Computed values

compound; symmetry; functional; mean lattice thermal conductivity at 300 K [W/(m K)]; lattice thermal conductivity across the c axis at 300 K [W/(m K)]; lattice thermal conductivity along the c axis at 300 K [W/(m K)]; mean lattice thermal conductivity at 300 K with a single isotope of each element [W/(m K)]; observed
NiSi3P4; I-42m, #121; PET-MAD-S 1.6+D3(BJ) (machine-learned potential); 27.13; 28.30; 24.79; 27.87; thermal conductivity = 10 W/(m K) (polycrystal, 300 K, PPMS thermal transport option)